Calculated properties

calcium tin oxide Ca6SnO8 in Fm-3m, #225 / the study of doping limits (r²SCAN, against HSE06's band edges) / n-type doping limit (E_CBM − EF) 0.56 eV / VBM-referenced Fermi energy at the hole-doping limit 1.90 eV
scandium indium selenide ScIn2Se4 in R-3m, #166 / r²SCAN+rVV10 / cell volume per atom 27.4 Å^3/atom
titanium selenide TiSe in P-6m2, #187 / DFT-r2SCAN / cell volume per atom 17.1 Å^3/atom; vs lab value: TiSe (P63/mmc): volume 17.06 Å³/atom (diffraction)
intermetallic Au3GaAl2 in P2_1/m, #11, (11-1) surface / DFT-r2SCAN (remark: on (11−1), N next to Al, H to Au) / energy barrier for NH3 dissociation from the molecularly adsorbed state (r²SCAN) 1.20 eV / DFT-r2SCAN reaction barrier for NH3 dissociation starting from the free molecule and clean surface 0.01 eV / r²SCAN transition state energy for dissociative chemisorption of NH3 0.015 eV
CaMgF4 in P21/c, (001) surface / DFT-r2SCAN / γ_surf 0.74 J m⁻²
Zr15SbO32 in P1, #1 / PBE0 (remark: the magnetic order is undecided) / magnetic moment 0.02 μB per atom
TlSbP2S6 in P2_1, #4, (10-2) surface / r²SCAN+rVV10 / γ_surf 0.27 J m⁻²
La2PdCu5 in Cmcm, (130) surface / DFT-r2SCAN (remark: perhaps lowered by a distortion) / γ_surf 1.03 J m⁻²
hafnium titanium antimonide HfTiSb in Pnma, #62 / DFT-r2SCAN / shear modulus μ 59 GPa / Young's modulus E 153 GPa
silver cadmium aluminum telluride AgCdAlTe3 in Cm, #8, (010) surface / HSE06, as a correction to r²SCAN+rVV10 / ionization energy (HSE06) 5.23 eV / EA (HSE06) 3.78 eV
Th4Si3S in Cmmm / DFT-r2SCAN / magnetic moment 0.00 μB per atom
BeSO4 in I-4, start: r²SCAN / GW (G₀W₀@r²SCAN) / calculated band gap 11.08 eV
indium gallium telluride InGaTe2 in I4/mcm, #140 / DFT-PBEsol / cell volume per atom 28.5 Å^3/atom
intermetallic Pd2AuBi in P4/mmm, #123 / r²SCAN+rVV10 / magnetic moment 0.00 μB per atom
La3YO6 in R-3 / an estimate of Ce³⁺'s light (r²SCAN+U ΔSCF and a learned potential's force constants) / estimated Stokes shift of the Ce³⁺ emission 0.35 eV / estimated FWHM of each of the two Ce³⁺ emission bands at 300 K 254 meV
strontium bismuth telluride SrBi2Te4 in R-3m, #166 / DFT-r2SCAN / magnetic moment 0.00 μB per atom